DFT results

Formula	Space group	Case	Method	V/N [A^3/atom]	observed
tetragonal KNa₂BN₂	I4/mmm, #139	-	r2SCAN meta-GGA	15	-
orthorhombic WIr₂	Cmcm, #63	-	r2SCAN meta-GGA	15	-
hexagonal trititanium aluminide	P6₃/mmc, #194	spin-paired calculation	r2SCAN meta-GGA	17	Ti3Al (P63/mmc): volume = 16.72 Å³/atom (300 K, diffraction)
Ce4Rh12Si	Im-3m	-	r2SCAN meta-GGA	16	-
monoclinic Cu₂In₂SeS₃	C2, #5	-	r2SCAN meta-GGA	22	-
Cd12Zn3NiTe16	Fmm2	-	r²SCAN+rVV10	33	-
monoclinic Y₄Mg₃Co₂	P2/m, #10	-	r²SCAN+rVV10	24	-
Co5Ir4	I4/mmm	-	r2SCAN meta-GGA	12	-
trigonal Sc₉Ga₃O₂	P3̄m1, #164	-	r2SCAN meta-GGA	18	-
monoclinic V(SH)S	P2₁/m, #11	-	r2SCAN meta-GGA	17	-
Pa15GeN16	Im-3m	-	DFT (PBEsol)	15	-
zinc-blende beryllium monosulfide	-	spin-paired calculation	r²SCANh	14	-